Compound, Space group, Case, Functional, Remark, Result, experiment
PtGaGe, F-43m, "neutral Ge-on-Ga antisite, 24-atom cell", r2SCAN+D3(BJ)-ATM+SOC, -, average DOS within approximately ±0.4 eV of the Fermi level 0.275 states/eV per atom, -
orthorhombic NbRh, Pmma, "Cd incorporated on the Rh sublattice (Cd(Rh)) (site 1 of 2), 1 out of 12", r2SCAN, -, energy of substitution 1.75 eV, -
rhombohedral Ca3RuO6, R-3, "F incorporated on the O sublattice (F(O)) (site 2 of 2), 1 out of 24", PBEsol, -, net magnetic moment of the simulation cell (spin only) 9 Bohr magnetons; max. atomic spin moment m_s 1.282 Bohr magnetons, -
orthorhombic Ga2AsSb, Pmn21, "(100) surface plane, 8.3 Å thick film", PBEsol, -, E_vac − E_VBM 4.76 eV, -
cubic ScPdAuZn, F-43m, "(110) surface plane, 13.5 Å thick film", LDA, doubtful: it includes the strain energy of another functional's geometry, surface energy σ 1.41 J m⁻², -
trigonal SnGeSi4, P-3m1, "neutral Si vacancy (V(Si)) (site 3 of 4), relative to the pure elements, supercell of 36 atoms", r2SCAN, doubtful, defect formation enthalpy ΔH_f 3.37 eV, -
cubic MgPtIn, F-43m, -, HSE06, -, mean atomic volume 21.2 Å³/atom, -
Au3Zn, P-6m2, -, PBEsol, -, frequency of the lowest Γ-point optical mode (negative values denote imaginary frequencies) 41.57 cm-1, -
β-Si3N4, P63/m, -, PBEsol+D3(BJ), -, enthalpy of formation -1.47 eV atom⁻¹, "formation enthalpy -828 kJ/mol, or -1.226 eV/atom (powder, 298.15 K, fluorine combustion calorimetry)"
rhombohedral Al2PAs, R-3m, "(11-20) surface plane, 3.6 Å thick film", r2SCAN+D4, -, surface energy σ 0.64 J m⁻², -
BaCa2LaAg4, R-3m, "Sr substituting for Ba, 1 in 4", PBEsol, -, energy of substitution -0.14 eV, -
cubic K2PdH6, Fm-3m, -, PET-MAD-S 1.6 (machine-learned potential), -, mean atomic volume 14.7 Å³/atom, -